DFT results

## BeCrO4 (I-4)
r²SCAN+rVV10 results
calculated band gap: 2.94 eV

## ZnAl2S4 (Fd-3m)
DD-RSH-CAM with spin-orbit coupling results
calculated band gap: 3.84 eV
measured: band gap = 3.42 eV (spinel)

## K2SrTa2O7 (I4/mmm)
DFT-HSE06 results
calculated band gap: 3.61 eV
measured: band gap = 3.8 eV (powder, diffuse reflectance)

## PbSO3 (P21/m)
G0W0 with spin-orbit coupling results
calculated band gap: 4.65 eV

## Li2Si2O5 (Pbcn, no. 60)
DD-r²SCANH results
calculated band gap: 9.82 eV

## ZnThTeO6 (P312, no. 149)
r²SCAN+rVV10 results
calculated band gap: 3.50 eV

## Cs2Cd2O3 (C2/m, no. 12)
r²SCAN+rVV10 results
calculated band gap: 1.30 eV

## Al2Hf5N8 (P-3m1, no. 164)
DFT-r2SCAN results
calculated band gap: 0.00 eV

## LuY2Pt (Pna2_1, no. 33)
DFT-r2SCAN results
calculated band gap: 0.00 eV

## wurtzite MgTe (P63mc)
DFT-r2SCAN results
calculated band gap: 3.16 eV
measured: band gap = 3.49 eV (β, wurtzite, direct)

## WSI (F-43m, no. 216)
HSE06+D3 results
calculated band gap: 2.14 eV

## La2MgNiO6 (R-3)
r²SCAN+U results
calculated band gap: 1.65 eV

## La6WO12 (R-3, no. 148)
DFT-HSE06 results
calculated band gap: 4.59 eV

## Sr2NiCoO6 (P-3m1, no. 164)
r²SCAN+U results
calculated band gap: 1.63 eV

## CsLaO2 (P6_3/mmc, no. 194)
DD-r²SCANH with spin-orbit coupling results
calculated band gap: 5.30 eV

## Ni2RuZnGa2 (P4/mmm)
DFT-r2SCAN results
calculated band gap: 0.00 eV

## ordered In0.5Al0.5Se (I4/mcm, no. 140)
DFT-HSE06 results
calculated band gap: 0.19 eV

## SmPt2B2C (I4/mmm, no. 139)
DFT-r2SCAN results
remark: 4f levels left out
calculated band gap: 0.00 eV

## PbSbF9 (C2/c, no. 15)
DFT-HSE06 results
calculated band gap: 2.29 eV

## Rb2Na3AlO4 (C2, no. 5), start: r²SCAN
GW (G₀W₀@r²SCAN) results
calculated band gap: 5.36 eV

## ScSbO3 (Pnma, no. 62)
DFT-HSE06 results
calculated band gap: 3.34 eV

## ordered LiBr0.25Cl0.75 (P-43m, no. 215)
DFT-r2SCAN results
calculated band gap: 6.19 eV

## CaAlSiH (P3m1, no. 156)
DFT-r2SCAN results
calculated band gap: 0.64 eV

## TaO(AsO4) (P4/n, no. 85)
r²SCAN+rVV10 results
calculated band gap: 4.07 eV